DFT results

compound; space group; system; theory; remark; result; lab value
BaAl(BO3)F2; P63/m; -; r2SCAN; -; volume 12.1 Å³ per atom; volume = 12.12 Å³/atom (diffraction)
ScMoO2; C2/c; -; r²SCAN+U; -; bulk modulus 141 GPa; -
BaAg2GeS4; I-42m; -; HSE06+D3; -; volume 22.5 Å³ per atom; volume = 23.36 Å³/atom (diffraction)
Rb2ZrTe3; P21/c; -; diffusion Monte Carlo on cohesion (with LDA's fixed nodes, against r²SCAN+rVV10); -; correction by diffusion Monte Carlo to the cohesive energy -0.04 eV per atom; -
HfIrZn; Pnma; double counting: fixed, bands: r2scan, kelvin: 600; r²SCAN+DMFT at 600 K with a fixed double counting; -; magnetic ions' share of the states at the poorer edge of the gap by DMFT, taken as 0 if there is no gap or a wide band sets it 0.00 %; -
InSiS3; P1; -; HSE06; -; "calculated least direct gap 3.62 eV; calculated band gap with spin-orbit coupling 3.54 eV"; -
cubic double perovskite Ba2YBiO6; -; -; r2SCAN; -; bulk modulus 128 GPa; -
MgB2O4; I-4; -; G0W0 from r²SCAN, before the exciton; -; calculated band gap by G0W0, before the exciton 10.17 eV; -
Mg6Ge2Si; Immm; -; HSE06; -; "calculated least direct gap 0.78 eV; calculated band gap with spin-orbit coupling 0.48 eV"; -
CaSb2Te4; R-3m; -; AMSET (on r²SCAN's bands); -; "mobility of electrons in the cell 259.3 cm²/(V s); mobility of holes in the cell 116.3 cm²/(V s)"; -
Ba4AsS2; Cmcm; -; r2SCAN; the magnetic order is undecided; "largest atomic moment 0.08 μB; magnetisation 0.04 T; size of the spin polarisation at Fermi level 51 %"; -
Y2MnFeO6; P21/c; -; the RPA on the spins' coupling (on r²SCAN+U's orbitals); -; lead of parallel spins by the RPA -95 meV per magnetic atom; -